## MgZnS2 (Pna21), neutral S vacancy defect (site 2 of 2), 32-atom cell
DSH results
calculated widest band gap in the vicinity of the Fermi level: 3.708 eV
calculated energy separation between the highest filled and lowest empty states: 3.708 eV

## Ga7AlN6P2 (Cm), neutral N vacancy defect (site 2 of 6), 32-atom cell
r2SCAN+SOC results
calculated widest band gap in the vicinity of the Fermi level: 0.225 eV
calculated energy separation between the highest filled and lowest empty states: 0.000 eV

## orthorhombic perovskite SrZrO3 (Pnma)
B3PW91 results
calculated widest band gap in the vicinity of the Fermi level: 5.611 eV
calculated energy separation between the highest filled and lowest empty states: 5.611 eV

## Cu2ZnSiS3Se (Cm)
hybrid DFT (HSE06) results
calculated widest band gap in the vicinity of the Fermi level: 2.303 eV
calculated energy separation between the highest filled and lowest empty states: 2.303 eV

## β-Al2TiO5 (Cmcm), Sn substitutional on Ti, 1 in 6
DFT (PBEsol) results
calculated widest band gap in the vicinity of the Fermi level: 3.128 eV
calculated energy separation between the highest filled and lowest empty states: 3.128 eV

## BaMg2Sb2 (I4/mmm), neutral Sb vacancy, 45-atom cell
hybrid DFT (HSE06) results
calculated widest band gap in the vicinity of the Fermi level: 0.653 eV
M_tot per cell: 1 μ_B
highest spin magnetic moment among all atomic sites: 0.062 μ_B

## scheelite-type LuVO4 (I41/a)
HISS results
calculated widest band gap in the vicinity of the Fermi level: 4.875 eV
calculated energy separation between the highest filled and lowest empty states: 4.875 eV
expt.: LuVO4 (I41/amd): band gap = 3.8 eV (single crystal)

## Ga4PAs3 (P3m1)
BEEF-vdW results
calculated widest band gap in the vicinity of the Fermi level: 0.685 eV
calculated energy separation between the highest filled and lowest empty states: 0.685 eV
expt.: Ga4PAs3 (alloy, F-43m): band gap = 1.72 eV (film, photoluminescence)